Benchmark for scheelite-type EuWO4

Lattice constant c. Calculations give 12.13 Å with B3LYP, 12.14 Å with revPBE, 12.1 Å with BLYP, 11.73 Å with r2SCAN, 11.98 Å with HSE06, 11.62 Å with r2SCAN+rVV10, 11.55 Å with PBEsol, 11.84 Å with r2SCANh, 12.23 Å with RPBE, 11.89 Å with PBE, 11.97 Å with PBE0, 11.68 Å with r2SCAN+D4, 11.29 Å with LDA and 11.74 Å with HSEsol. Experiment gives 11.936 Å (scheelite type).

Lattice constant a. Calculations give 5.33 Å with PBEsol, 5.262 Å with LDA, 5.494 Å with revPBE, 5.495 Å with B3LYP, 5.41 Å with r2SCAN0, 5.38 Å with r2SCAN, 5.4 Å with r2SCANh, 5.447 Å with HSE06, 5.519 Å with RPBE, 5.443 Å with PBE0, 5.376 Å with HSEsol, 5.361 Å with r2SCAN+D4, 5.349 Å with r2SCAN+rVV10 and 5.426 Å with PBE. In the lab it is 5.411 Å (scheelite type).

Bulk modulus. Calculations give 76 GPa with r2SCAN. Measurements give 65 GPa (powder, equation of state fitted to measured pressure-volume data).

Static dielectric constant. Calculations give 9.65 with B3LYP, 9.54 with HSE06, 9.53 with HSEsol, 24 with LDA, 9.5 with PBE0 and 14.5 with RPBE. In the lab it is 7.3 (scheelite type, at 450 kHz).

Electronic dielectric constant. Calculations give 17.3 with LDA, 4.02 with HSEsol, 5.96 with r2SCAN shifted to the HSE06 gap, 3.68 with PBE0, 7.72 with RPBE, 10.7 with r2SCAN with independent particles and r2SCAN's gap, on the r2SCAN structure, 3.7 with HSE06, 5.97 with r2SCAN with independent particles and HSE06's gap, on the r2SCAN structure and 3.76 with B3LYP. In the lab it is 3.24 (scheelite type).